Formula; Symmetry; System; measured; Method; Remark; Result
rhombohedral GeSb2Se4; #160; V_Ge^0, 28-atom cell; -; PBEsol; -; "computed widest gap in the density of states around E_F 0.243 eV; computed energy of the lowest unoccupied state relative to the highest occupied state 0.000 eV"
rhombohedral ZrSnGeSi3N8; #160; -; -; PBEsol; -; "transverse elastic wave velocity in the polycrystal 4.774 km/s; Debye temperature (elastic) 726.7 K"
Pt3S2Se4; C2/m; neutral Se vacancy (site 1 of 2), 27-atom cell; -; PBE+D3(BJ); -; density of states within about 0.4 eV of the Fermi energy 0.302 states/eV per atom
monoclinic aluminum gallium oxide Al3GaO6; #8; V_O^0 (site 2 of 6), 30-atom cell, from the pure elements; -; PBE+D3(BJ); doubtful: it includes the strain energy of another functional's geometry; formation energy 5.91 eV
rhombohedral GeBiSbSe4; #160; -; -; r²SCAN+rVV10; doubtful: it includes the strain energy of another functional's geometry; E_form -0.28 eV atom⁻¹
hexagonal zinc telluride ZnTe; #186; -; ZnTe (F-43m): formation enthalpy -117.57 kJ/mol; MACE-MPA-0 (machine-learned potential); -; E_form -0.50 eV atom⁻¹
orthorhombic NiGe; #62; (001) surface plane, 8.8 Å film; -; PBE; -; work function φ 4.49 eV
TiMoSi2; Pmn21; (100) surface, 3.9 Å film; -; WC; doubtful: it includes the strain energy of another functional's geometry; E_surf 2.24 J/m2
fcc Au; -; (001) surface plane, 10.3 Å film; work function 5.47 eV (fcc, single crystal, (001) face); revPBE+D3(BJ); -; work function φ 4.97 eV
tantalum oxide Ta2O5; -; (010)-oriented slab, about 13 Å thick; -; WC; -; ionization potential 5.65 eV
orthorhombic intermetallic CoFe; #67; -; CoFe (phase not stated): saturation moment per atom 2.4 μB (293 K); PW91; -; net magnetic moment μ 2.08 μB per atom
monoclinic WO3; #14; V_O^0 (site 2 of 6), 32-atom cell, W-rich; -; r2SCAN; doubtful: the cells may differ in a second way, such as a distortion that only some of them made, so their differences needn't come from the stated change; formation energy 1.88 eV
trigonal intermetallic LiMg2; #164; (10-10) surface plane, 10.9 Å film; -; PBEsol; -; density of states within about 0.2 eV of the Fermi energy 0.476 states/eV per atom
monoclinic TiSiN2O; #9; (010) surface plane, 5.8 Å film; -; TPSS; -; ionization potential 5.21 eV
monoclinic MgSn2GeO4; #6; -; -; optB88-vdW; -; computed direct gap E_g,dir 2.041 eV
tetragonal intermetallic BaGa2; #129; Zn_Ga (site 2 of 2), 1 in 16; -; r²SCAN+D3(BJ)-ATM+SOC; -; density of states within about 0.4 eV of the Fermi energy 0.300 states/eV per atom
cubic diamond (C); -; (111) surface plane, 6.2 Å film, hydrogen-capped; bulk C (diamond, Fd-3m): band gap 5.45 eV; PBE0@PBE; -; computed band gap 4.32 eV
orthorhombic intermetallic NbTaAl6; #65; Ge_Al (site 2 of 3), 1 in 24; -; PBEsol; -; density of states within about 0.4 eV of the Fermi energy 0.215 states/eV per atom
rhombohedral titanium aluminum oxide TiAlO3; #161; -; -; PBEsol; -; "density of states within about 0.4 eV of the Fermi energy 0.497 states/eV per atom; DOS spin polarization near E_F 91.49 %; maximum site-projected spin moment 0.679 μ_B"
hexagonal indium sulfide InS; #194; 2D form, 2 layers; -; PBE+D3(BJ); -; ionization potential 6.13 eV
CrNbO4; I-4m2; -; -; PBEsol; -; E_form -2.41 eV atom⁻¹
monoclinic BaSeS; #9; -; -; LDA; doubtful; harmonic mean of the directional hole effective masses 1.261 m_e
wurtzite InP; -; -; InP (F-43m): volume 25.27 Å³/atom (diffraction); LDA; -; V/N 24.9 Å3/atom
monoclinic magnesium zinc oxide MgZn2O3; #8; La_Mg, 1 in 6; -; PBE; doubtful: it includes the strain energy of another functional's geometry; energy of substitution -0.36 eV
orthorhombic hafnium oxide HfO2; #61; (001) surface plane, 15.3 Å film; bulk HfO2 (monoclinic, P21/c): band gap 5.7 eV; LDA; -; computed band gap 3.53 eV
monoclinic Pd2GeSi; #8; -; -; LDA; -; E_form -0.57 eV atom⁻¹
C15 NbCr2; #227; Ti_Nb, 1 in 8; -; PBE; -; "unit-cell parameter a 6.932 angstrom; mean distance between the dopant and its 16 nearest neighbours 2.892 angstrom; change in cell volume per atom -0.478 %"
rhombohedral CaNiPI; #160; 2D form, 2 layers; -; PBE; -; net magnetic moment μ 0.10 μB per atom
orthorhombic intermetallic VW; #65; -; -; PBE; doubtful; density of states within about 0.4 eV of the Fermi energy 0.877 states/eV per atom
B2 RuTi; -; -; formation enthalpy -154 kJ/mol (by calorimetry); PBEsol; -; E_form -0.74 eV atom⁻¹
Ta2W; Fmmm; (100) surface, 4.8 Å film; -; PBEsol; -; work function φ 3.71 eV
monoclinic SiGeN2O; #9; -; -; PBE; -; E_mix (ref. Ge2N2O and Si2N2O, both Cmc21) 2.164 meV/atom